{"compound": "BaTa2O6", "space_group": "P-31m, trigonal", "method": "DFT-r2SCAN", "volume [Å³ per atom]": 15.7}
{"compound": "Mg2CuIn8", "space_group": "P4/mmm, tetragonal", "system": "(1 1 2) surface", "method": "DFT-r2SCAN", "work function [eV]": 3.94}
{"compound": "GaAl3O6", "space_group": "Pc", "method": "DFT-HSE06", "calculated band gap [eV]": 6.26, "experimental value": "GaAl3O6 (alloy, R-3c): band gap = 7.88 eV (film, XPS energy-loss onset)"}
{"compound": "Cd4Ta2O9", "space_group": "P-3c1, trigonal", "method": "DFT-r2SCAN", "density [g/cm³]": 8.09, "energy above competing phases [meV/atom]": 81, "cohesive energy [eV/atom]": 5.14}
{"compound": "Na3AuO2", "space_group": "P42/mnm, tetragonal", "method": "DFT-r2SCAN", "calculated band gap [eV]": 2.06}
{"compound": "Na2ScGaSe4", "space_group": "P2/m, monoclinic", "method": "DFT-HSE06", "calculated band gap [eV]": 2.07}
{"compound": "AlPO4", "space_group": "P-421c, tetragonal", "method": "DFT-HSE06", "calculated least direct gap [eV]": 7.30}
{"compound": "Mg3TeO6", "space_group": "R-3", "method": "DFT-r2SCAN", "calculated least direct gap [eV]": 4.25}
{"compound": "Zr4ON3", "space_group": "Cmmm, orthorhombic", "method": "DFT-r2SCAN", "shear modulus [GPa]": 131, "Young's modulus [GPa]": 332}
{"compound": "WO3", "space_group": "P63, hexagonal", "method": "DFT-r2SCAN", "net magnetic moment [μB per atom]": 0.00}
{"compound": "MgSc2HfTe6", "space_group": "I41/amd, tetragonal", "method": "r2SCAN+rVV10", "net magnetic moment [μB per atom]": 0.00}
{"compound": "BaLaMgWO5N", "space_group": "P1, triclinic", "method": "TASK", "calculated excess of the least direct gap over the band gap in TASK [eV]": 0.20}
{"compound": "MoOsIr3", "space_group": "C2/m, monoclinic", "system": "no spin", "method": "DFT-r2SCAN", "formation energy [eV per atom]": -0.26}
{"compound": "Gd2GaHf3N3", "space_group": "C2/m, monoclinic", "system": "(2 0 -1) surface", "method": "DFT-r2SCAN", "work function [eV]": 3.56}
{"compound": "perovskite BiRhO3", "method": "DFT-r2SCAN", "calculated band gap [eV]": 0.64, "experimental value": "band gap = 1.3 eV (powder, diffuse reflectance)"}
{"compound": "Ba7Ca(O2)8", "space_group": "I-42m", "method": "DFT-r2SCAN", "net magnetic moment [μB per atom]": 0.00}